Simulation summary

When In2CoNiSn2 (R3m) is calculated with r²SCAN, the volume is 19.4 Å³ per atom.

Experimentally, Mg2SiO4 (Imma) at ambient pressure has a volume of 9.62 Å³/atom (diffraction). When wadsleyite (Mg2SiO4) (10 GPa) is calculated with r²SCAN, the volume is 9.1 Å³ per atom.

In experiments on C34H22S4 (C2/m), the volume is 11.16 Å³/atom (150 K, diffraction). When C34H22S4 (C2/m) is calculated with r²SCAN+D3(BJ), the volume is 10.7 Å³ per atom.

We ran GGA-PBEsol on VWCr4 (Pmma) and found that its volume is 12.4 Å³ per atom.